{"formula": "Ga2Fe3Cr3C2", "sg": "No. 115", "xc": "MACE-MPA-0 (machine-learned potential)", "remark": "without LO-TO splitting", "top optical phonon [cm⁻¹]": 550}
{"formula": "Al3In2BN6", "sg": "No. 8", "xc": "r2SCAN", "calculated smallest direct gap [eV]": 2.022}
{"formula": "Fe2Co3Ni3", "sg": "Pmmm", "xc": "PBEsol", "energy of formation [eV per atom]": -0.04}
{"formula": "simple cubic antimony", "case": "external pressure of 0.5 GPa", "xc": "PBE", "volume [Å³ per atom]": 29.9, "measured": "Sb (Pm-3m) at ambient pressure: volume = 31.55 Å³/atom (diffraction)"}
{"formula": "Al4TiLa", "sg": "No. 191", "xc": "r2SCAN+SOC", "volume [Å³ per atom]": 20.1}
{"formula": "Pb5Sn6Si", "sg": "No. 1", "xc": "PET-OMat-S (machine-learned potential)", "energy of formation [eV per atom]": 0.19}
{"formula": "beta-tridymite silica", "sg": "No. 194", "xc": "PBE0@PBE", "calculated band gap [eV]": 7.94, "measured": "SiO2 (amorphous, fused silica): band gap = 9.0 eV (298 K)"}
{"formula": "ZnHgSeTe", "sg": "No. 156", "xc": "PBEsol", "density [g/cm³]": 6.912, "mean distance to the nearest neighbour [Å]": 2.546, "lattice constant a [Å]": 4.309, "lattice constant c [Å]": 7.060, "mean distance from the Hg site to its 4 nearest neighbours [Å]": 2.698}
{"formula": "TaW3", "sg": "No. 10", "xc": "PBE", "energy of formation [eV per atom]": -0.07}
{"formula": "Sn4Pt4YLa", "sg": "No. 99", "xc": "r2SCAN", "density of states at the Fermi level [states/eV per atom]": 0.460}
{"formula": "Zr2AsO", "sg": "R-3m", "case": "at 7.5 GPa", "xc": "PBEsol", "volume [Å³ per atom]": 15.0}
{"formula": "NiAg", "sg": "No. 123", "case": "under uniaxial strain of -2.4% in the [001] direction", "xc": "r2SCAN", "density of states within about 0.2 eV of the Fermi level [states/eV per atom]": 1.068, "mean Fermi velocity [10⁵ m/s]": 3.347, "spin polarisation near the Fermi level [%]": -68.09, "largest spin moment on one atom [μB]": 0.411}